First-principles data

Cd3Zn2Se2Te3 (space group Imm2)
functional: HSE06
ΔEf: -0.66 eV atom⁻¹

ordered Ta₁.₅Nb₀.₅VC₃ (space group P3m1)
functional: PBEsol
remark: without LO-TO splitting
highest optical phonon frequency at Γ: 701 1/cm

RuPdZn₂ (space group P4/mmm)
functional: MS-B86bl
average DOS within approximately ±0.2 eV of the Fermi level: 0.836 states/eV per atom
Fermi velocity averaged over the Fermi surface: 3.453 10⁵ m/s

LaFeGe3 (space group I4mm)
functional: r2SCAN+rVV10
volume: 18.6 Å3/atom
observed: volume 19.01 Å³/atom (295 K, diffraction)

ZnAlBTe4 (space group I-4)
functional: HSE06
remark: doubtful
hole conductivity effective mass (directional harmonic mean): 0.489 m_0

Ni₆CoSb (space group P6̄m2)
functional: SevenNet-l3i5 (machine-learned potential)
C44: 53.85 GPa
Hill-averaged Poisson ratio: 0.355
longitudinal wave speed cL in a polycrystal: 5.525 km/s
isotropic aggregate VS: 2.617 km/s
Debye temperature from elastic constants: 384.2 K

InBiSb₂Se₂Te₄ (space group Pm)
functional: MACE-MPA-0 (machine-learned potential)
remark: doubtful: it includes the strain energy of another functional's geometry
ΔEf: -0.26 eV atom⁻¹

ordered Cd₀.₂₅Hg₀.₅Zn₀.₂₅Te (space group R3m)
functional: r2SCAN
calculated electronic band gap: 0.17 eV

TaBS (space group R3̄m)
functional: rVV10
ΔEf: -0.94 eV atom⁻¹

ordered In₀.₅Ga₀.₅P₀.₅Sb₀.₅ (space group R3m)
functional: PBEsol
volume: 27.0 Å3/atom

ordered Zr₀.₅Ti₀.₅Si (space group Pmc2₁)
functional: SevenNet-l3i5 (machine-learned potential)
Debye temperature from elastic constants: 512.4 K

ZnTaPt₂ (space group Pmm2)
functional: PBEsol
average DOS within approximately ±0.2 eV of the Fermi level: 0.549 states/eV per atom
Fermi velocity averaged over the Fermi surface: 4.738 10⁵ m/s
G_VRH: 71.03 GPa
Young's modulus E in the Hill approximation: 192.9 GPa
orientationally averaged unscreened plasma frequency: 5.083 eV
ρ0λ averaged over transport directions: 10.49 10⁻¹⁶ Ω m²

ZrCo₃B (space group Pm3̄m)
functional: PBEsol
B0: 230 GPa

Hf₂Zr₂O (space group P3̄m1)
functional: HSE12s
remark: without LO-TO splitting
highest optical phonon frequency at Γ: 433 1/cm

AlN (space group P42/mnm), at 12 GPa
functional: LDA
calculated electronic band gap: 4.27 eV
observed: AlN (wurtzite, P63mc) at ambient pressure: band gap 6.2 eV (300 K, direct)

C₅Bi₄ (space group R3c)
functional: PBEsol+D3(BJ)
remark: doubtful: it relaxed to a cell whose proportions differ from the given one's by over 8%
ΔEf: 1.45 eV atom⁻¹

Pt₃Cd (space group Pm3̄m), lattice parameters set to Pt₃In values
functional: PBEsol
remark: without LO-TO splitting
highest optical phonon frequency at Γ: 188 1/cm

Sr3AsBr3 (space group Pm-3m)
functional: HSE06
lowest zone-centre optic mode frequency (negative when imaginary): 34.91 1/cm

BaSrCdTeO₆ (space group Cm)
functional: mBEEF
ΔEf: -2.21 eV atom⁻¹

Re₂NiSn₃ (space group Cmmm)
functional: revTPSS
average DOS within approximately ±0.4 eV of the Fermi level: 0.535 states/eV per atom

ZnPdAu6 (space group I4/mmm), on the lattice of CdPdAu6
functional: r2SCAN
remark: doubtful
average DOS within approximately ±0.2 eV of the Fermi level: 0.310 states/eV per atom

HfAuAl (space group F4̄3m)
functional: r2SCAN
electron band mass: 0.38 m_0

KMg₄P₃ (space group P4/mmm)
functional: AM05
ΔEf: -0.59 eV atom⁻¹

Ti2Pt (space group I4/mmm)
functional: PET-OMAD-S (machine-learned potential)
volume: 15.4 Å3/atom